Crystal & Space group & Functional & Remark & Pugh ratio (K/G) & vl [km/s] & Transverse wave speed cT [km/s] & Average speed of sound [km/s] & ΘD [K] & κL,min [W m⁻¹ K⁻¹] & experimental value \\
\hline
CaMg₂AgAu₄ & No. 166 & r2SCAN meta-GGA & metallic, and in good metals electrons carry most of the heat & 3.30 & 2.75 & 1.28 & 1.44 & 158 & 0.40 & - \\
TlMgF3 & Pm-3m & r2SCAN meta-GGA & - & 1.90 & 4.42 & 2.46 & 2.74 & 342 & 0.91 & - \\
Mg₂MnSnO₆ & No. 146 & r2SCAN+U & - & 1.74 & 8.06 & 4.60 & 5.11 & 700 & 2.0 & - \\
C₄H₁₀Hg₂O₆P₂ & No. 14 & r2SCAN+rVV10 & - & 4.32 & 3.29 & 1.38 & 1.56 & 214 & 0.71 & - \\
InSbSe₄ & No. 10 & r2SCAN+rVV10 & - & 1.86 & 3.11 & 1.74 & 1.94 & 195 & 0.42 & - \\
Y₂Ir₂Ga & No. 15 & r2SCAN meta-GGA & metallic, and in good metals electrons carry most of the heat & 3.13 & 4.09 & 1.93 & 2.18 & 238 & 0.60 & - \\
La₃ON₂ & No. 71 & r2SCAN meta-GGA & metallic, and in good metals electrons carry most of the heat & 1.89 & 5.65 & 3.15 & 3.50 & 398 & 0.97 & - \\
InF & No. 129 & r2SCAN+rVV10 & - & 1.23 & 2.62 & 1.64 & 1.80 & 203 & 0.47 & - \\
Yb₂RuH₆ & No. 225 & r2SCAN meta-GGA & - & 1.54 & 3.96 & 2.34 & 2.59 & 357 & 1.0 & - \\
Sr₆PdN & No. 12 & r2SCAN+rVV10 & metallic, and in good metals electrons carry most of the heat & 1.75 & 3.21 & 1.83 & 2.03 & 180 & 0.34 & - \\
Ag₂CdSiTe₃Se & No. 8 & r2SCAN+rVV10 & - & 3.38 & 3.35 & 1.54 & 1.74 & 168 & 0.38 & - \\
La3ZrSb5 & P63/mcm & r2SCAN+rVV10 & metallic, and in good metals electrons carry most of the heat & 1.79 & 4.00 & 2.27 & 2.52 & 246 & 0.51 & Debye temperature = 233 K (calorimetric, relaxation calorimetry) \\
Ca2Ru2Ga3 & C2/m & r2SCAN meta-GGA & metallic, and in good metals electrons carry most of the heat & 2.17 & 4.59 & 2.45 & 2.74 & 302 & 0.72 & - \\
ScMoNi6 & Pmm2 & r2SCAN meta-GGA & metallic, and in good metals electrons carry most of the heat & 2.56 & 5.98 & 3.03 & 3.39 & 442 & 1.3 & - \\
FeRh₂Al₈ & No. 71 & r2SCAN meta-GGA & metallic, and in good metals electrons carry most of the heat & 1.69 & 7.01 & 4.03 & 4.48 & 546 & 1.4 & - \\
Pd₈BiP₂ & No. 12 & r2SCAN meta-GGA & metallic, and in good metals electrons carry most of the heat & 4.24 & 4.30 & 1.82 & 2.06 & 244 & 0.70 & - \\
BaAuZn & No. 194 & r2SCAN meta-GGA & metallic, and in good metals electrons carry most of the heat & 4.30 & 2.68 & 1.13 & 1.28 & 125 & 0.30 & - \\
MgMnHfS₄ & No. 74 & r2SCAN meta-GGA & - & 2.80 & 4.96 & 2.44 & 2.74 & 294 & 0.71 & - \\
Ta₄NiSi & No. 124 & r2SCAN meta-GGA & metallic, and in good metals electrons carry most of the heat & 1.70 & 5.35 & 3.07 & 3.41 & 405 & 1.0 & - \\
Ca₃Bi₂ & No. 164 & r2SCAN+rVV10 & - & 2.26 & 3.03 & 1.60 & 1.78 & 162 & 0.32 & - \\
GdMgNi4 & F-43m & r2SCAN meta-GGA & metallic, and in good metals electrons carry most of the heat & 2.15 & 5.10 & 2.73 & 3.05 & 376 & 1.0 & - \\
Ba₃InSe₄Cl & No. 140 & r2SCAN+rVV10 & - & 1.73 & 3.60 & 2.05 & 2.28 & 217 & 0.44 & - \\
GdMoO₅ & No. 14 & r2SCAN meta-GGA & - & 2.49 & 4.57 & 2.34 & 2.62 & 317 & 0.85 & - \\
Mg2TeSe & I-42d & r2SCAN+rVV10 & - & 2.95 & 4.23 & 2.05 & 2.30 & 222 & 0.49 & - \\
Ho2Be2SiO7 & P-421m & r2SCAN meta-GGA & - & 1.79 & 6.90 & 3.90 & 4.34 & 593 & 1.7 & - \\
RuIr₅Ga₆ & No. 71 & r2SCAN meta-GGA & metallic, and in good metals electrons carry most of the heat & 2.56 & 5.00 & 2.53 & 2.84 & 353 & 0.98 & - \\
NbPt₄Zn₃ & No. 123 & r2SCAN meta-GGA & metallic, and in good metals electrons carry most of the heat & 2.49 & 4.58 & 2.34 & 2.62 & 319 & 0.86 & - \\
Zr₂TiPd₄P₄ & No. 6 & r2SCAN meta-GGA & metallic, and in good metals electrons carry most of the heat & 2.22 & 5.81 & 3.08 & 3.45 & 405 & 1.0 & - \\
Mn3Rh4Si & I4/mmm & r2SCAN meta-GGA & metallic, and in good metals electrons carry most of the heat & 1.99 & 5.91 & 3.25 & 3.62 & 452 & 1.2 & - \\
NdTiGe & No. 129 & r2SCAN meta-GGA & metallic, and in good metals electrons carry most of the heat & 1.63 & 4.72 & 2.74 & 3.04 & 320 & 0.71 & - \\
Y₄IrGa₃ & No. 25 & r2SCAN meta-GGA & metallic, and in good metals electrons carry most of the heat & 2.29 & 4.29 & 2.25 & 2.52 & 263 & 0.60 & - \\
Ca₂Ag₃Al₄Sn & No. 115 & r2SCAN meta-GGA & metallic, and in good metals electrons carry most of the heat & 2.45 & 4.59 & 2.36 & 2.64 & 283 & 0.67 & - \\